Task: estimate the vdW-DF-C09 result for the Ba<sub>Sr</sub> defect in SrGa<sub>2</sub> (space group P6/mmm) (substituted fraction x = 1/8) (remark: doubtful: it includes the strain energy of another functional's geometry).
Answer: substitution energy 0.12 eV

Task: estimate the PW91 result for the v<sub>Ba</sub><sup>0</sup> defect (site 1 of 3) in Ba<sub>3</sub>CdF<sub>8</sub> (space group Pm) (24-atom supercell, referenced to the pure elements) (remark: doubtful: it includes the strain energy of another functional's geometry).
Answer: defect formation energy 12.32 eV

Q: What does SevenNet-l3i5 (machine-learned potential) give for In<sub>2</sub>Ga<sub>2</sub>AlAs<sub>4</sub>P (space group Cm)?
A: The energy of formation is -0.34 eV/atom.

Q: What does r2SCAN+D3(BJ) give for LaSbO<sub>4</sub> (space group Pbcn)?
A: The volume is 15.0 Å³/atom.

Q: What does PBE0@PBE give for a 2D sheet of GeBiSbTe4 (remark: doubtful: the step to a band edge, which was taken from another method's bands, may not hold here)?
A: The ionization energy is 5.57 eV.

Task: estimate the RPBE result for Ag (space group Fm-3m).
Answer: density of states within about 0.4 eV of the Fermi level 0.286 states/eV per atom

Q: What does r2SCAN give for the Ga<sub>Si</sub> defect (site 1 of 2) in WMoSi<sub>2</sub>C<sub>4</sub> (space group P3m1) (substituted fraction x = 1/8)?
A: The density of states within about 0.4 eV of the Fermi level is 0.385 states/eV per atom.

Q: What does PBE give for a nanosheet of Ge<sub>4</sub>SeS<sub>3</sub>?
A: The theoretical band gap is 1.46 eV.

Task: estimate the r2SCAN result for the (001) surface of bcc Fe (space group Im-3m) (4.2 Å film).
Answer: net moment 3.03 μB/atom

Q: What does PET-OMAD-S (machine-learned potential) give for the Ge<sub>Al</sub> defect in CdInAlO<sub>4</sub> (space group R3m) (substituted fraction x = 1/4)?
A: The substitution energy is 3.63 eV.

Q: What does r2SCAN0 give for the Ga<sub>Mg</sub> defect (next to 1 Se and 3 Te) in CdMg<sub>3</sub>SeTe<sub>3</sub> (space group Pmm2) (substituted fraction x = 1/12)?
A: The theoretical widest gap near the Fermi level is 1.888 eV and the largest spin moment on one atom is 0.199 μB.

Task: estimate the mBJ result for the v<sub>B</sub><sup>0</sup> defect (site 1 of 3) in AlB<sub>5</sub>N<sub>6</sub> (space group R3) (48 atoms per supercell).
Answer: net spin moment of the cell 3 μB and largest spin moment on one atom 0.524 μB

Q: What does r2SCAN give for ZrTa<sub>3</sub>C<sub>4</sub> (space group P2<sub>1</sub>/m)?
A: The volume is 11.5 Å³/atom.

Q: What does HSE06@PBE give for the (001) surface plane of scheelite-type PbWO<sub>4</sub> (9.2 Å slab)?
A: The theoretical smallest direct gap is 4.776 eV.
In the lab, bulk PbWO4 (I41/a) shows an optical gap of 4.3 eV (exciton peak from polarized reflectivity).

Task: estimate the PET-MAD-S 1.6 (machine-learned potential) result for the (10-10) surface plane of Ta<sub>5</sub>NbN<sub>6</sub> (space group P-62m) (13.5 Å slab).
Answer: surface energy 3.20 J/m2

Task: estimate the r2SCAN result for LaMnFeIr<sub>2</sub>As<sub>12</sub> (space group P-1) (remark: doubtful: it includes the strain energy of another functional's geometry).
Answer: energy of mixing from LaMn2Ir2As12 and LaFe2Ir2As12 in the C2/m structure -21.24 meV/atom

Q: What does PBE give for a (001)-oriented film of FeMoSi<sub>2</sub> (roughly 9 angstroms thick, using the ordered phase's crystallographic axes, outermost molybdenum atoms replaced by tantalum)?
A: The work function is 3.53 eV.

Q: What does PBEsol give for a neutral O vacancy (next to 1 Sc and 2 Ta) in ScTaO4 (space group Cmmm) (under -1.6% of biaxial strain in the (001) plane ({001} on the underlying tetragonal axes), 24-atom cell)?
A: The mean outward shift of the defect site's first shell of neighbours is 0.018 Å and the largest shift of a host atom is 0.219 Å.

Task: estimate the MACE-MPA-0 (machine-learned potential) result for a nanosheet of Ga<sub>2</sub>TeS.
Answer: highest zone-centre vibration of the computed cell 271.8 cm⁻¹

Q: What does LDA give for Hf<sub>3</sub>Rh<sub>3</sub>Si<sub>2</sub>Ge (space group P-6) (remark: doubtful: it includes the strain energy of another functional's geometry)?
A: The energy of mixing from HfRhGe and HfRhSi in the P-62m structure is -9.231 meV/atom.

Task: estimate the PET-OMat-S+D3(BJ) (machine-learned potential) result for CsKRb<sub>2</sub>I<sub>2</sub>Br<sub>2</sub> (space group I-4m2).
Answer: energy of formation -1.85 eV/atom

Task: estimate the PBEsol result for a nanosheet of SnO<sub>2</sub>.
Answer: ionization energy 8.40 eV

Q: What does PBE give for ZnSnBi<sub>2</sub> (space group R3m)?
A: The lattice constant a is 4.684 Å and the lattice constant c is 22.63 Å.

Task: estimate the r2SCAN result for the Sb<sub>Ga</sub><sup>0</sup> defect (next to 1 As and 3 Sb) in Ga<sub>2</sub>AsSb (space group P3m1) (36 atoms per supercell) (remark: doubtful: the moment doesn't fit the electron count, so bands are partly filled on this k-mesh).
Answer: net spin moment of the cell 0.590 μB and largest spin moment on one atom 0.087 μB